Calculated properties

When TiNbMn2 in P4/mmm is calculated with PBEsol (remark: doubtful), the Fermi-surface average of v_F is 3.734 10⁵ m/s.
When HgSbAs in C2/m is calculated with SevenNet-0 (machine-learned potential) (remark: doubtful: it includes the strain energy of another functional's geometry), the ΔE_f is 0.08 eV atom⁻¹.
We ran PET-OMat-S (machine-learned potential) on Al3In2Sc2Sb7 in Cm (remark: doubtful: it relaxed to a cell whose proportions differ from the given one's by over 8%) and found that its atomic volume is 26.6 Å³ per atom.
When AuCoBa2N in P4/mmm is calculated with rSCAN (remark: doubtful: it includes the strain energy of another functional's geometry), the ΔE_f is -0.58 eV atom⁻¹.
We ran PET-OMat-S (machine-learned potential) on Gd2CN2O2 in P-3m1 and found that its atomic volume is 14.8 Å³ per atom.
As measured, K2O (Fm-3m) has a formation enthalpy of -361.5 kJ/mol (298 K). When potassium monoxide in P42/mnm is calculated with PBEsol, the ΔE_f is -1.04 eV atom⁻¹.
When Co12NbTaTi2 in P4/mmm (+1.6% uniaxial strain parallel to [100]) is calculated with PBEsol, the atomic volume is 11.3 Å³ per atom.
When Au6Ge5 in C2/m (in the Au6Sn5 lattice) is calculated with HSE06, the computed band gap is 0.00 eV.
When Al8Ni2Rh4RuIr in Imm2 is calculated with r2SCAN, the mean density of states in a window of roughly ±0.4 eV centred on E_F is 0.359 states/eV per atom.
We ran MACE-MPA-0 (machine-learned potential) on Cu4Sb6N12O in I-43m and found that its ΔE_f is 0.72 eV atom⁻¹.
We ran MACE-MPA-0 (machine-learned potential) on BiTi7 in I4/mmm and found that its elastic stiffness constant C11 is 114.1 GPa, its elastic stiffness constant C12 is 121.4 GPa, its elastic stiffness constant C13 is 99.20 GPa, its elastic stiffness constant C33 is 145.4 GPa and its elastic stiffness constant C44 is 61.96 GPa.
Experimentally, Ta2B (I4/mcm) has a volume of 13.56 Å³/atom (diffraction). We ran PBEsol on Ta2B in I4/mcm and found that its atomic volume is 13.4 Å³ per atom.